Calculated properties

Formula  Space group  System  Functional  Remark  Result  measured
V2Cu  P-3m1, trigonal  -  RPA@PBEsol  doubtful: it includes the strain energy of another functional's geometry  formation energy 0.17 eV/atom  -
CuNiSn  P-62m  -  TASK  -  density of states within about 0.2 eV of the Fermi level 0.421 states/eV per atom  -
Mn2Ru2PdPt5Ni6  Fmm2, orthorhombic  -  BEEF-vdW  -  net magnetic moment 1.00 μB/atom  -
ordered AlAs0.4Sb0.6  R-3m, rhombohedral  -  BEEF-vdW  doubtful: it includes the strain energy of another functional's geometry  formation energy 0.00 eV/atom  -
TaNi  Pmma, orthorhombic  -  HSEsol+SOC  -  density of states within about 0.4 eV of the Fermi level 0.645 states/eV per atom  -
MnIr4CuGa2  P4/mmm, tetragonal  -  GAM  -  formation energy -0.44 eV/atom  -
K3Na2AuO2Te  P-4m2, tetragonal  -  HSE  -  mean electron effective mass 1.00 m_e  -
ordered Sc0.25In0.5Al0.25N  P4/mmm, tetragonal  -  SevenNet-l3i5 (machine-learned potential)  -  formation energy -0.47 eV/atom  -
BaPdSn3  I4mm, tetragonal  -  HSE  -  calculated band gap 0.00 eV  -
CuAu-ordered In0.5Ga0.5P  -  -  GGA-PBEsol  -  calculated band gap 0.90 eV  In0.5Ga0.5P (phase not stated): band gap 1.83 eV (p-type layer in tandem cell)
SiSe2  Ibam, orthorhombic  at 6 GPa  HSE06+BSE  -  median energy of the optical transitions 5.928 eV  -
scheelite-type SmAsO4  -  -  HSE12  -  largest spin moment on one atom 4.965 μB  -
β-TeO2  Pbca, orthorhombic  -4.5% biaxial strain in the (001) plane, other dimensions held  AK13  -  hole mass (harmonic mean over directions) 0.992 m_e  -
SrCuF6  R-3m  -  GGA-PBEsol  -  formation energy -2.14 eV/atom  -
MgZrZn  P4/nmm, tetragonal  -  rSCAN  -  formation energy -0.15 eV/atom  -
ilmenite-type MgGeO3  -  -0.5% uniaxial strain along [1-100]  DD-RSH-CAM  -  calculated smallest direct gap 7.930 eV  unstrained MgGeO3 (Pbca): optical gap 5.68 eV (polycrystal, 295 K, diffuse reflectance)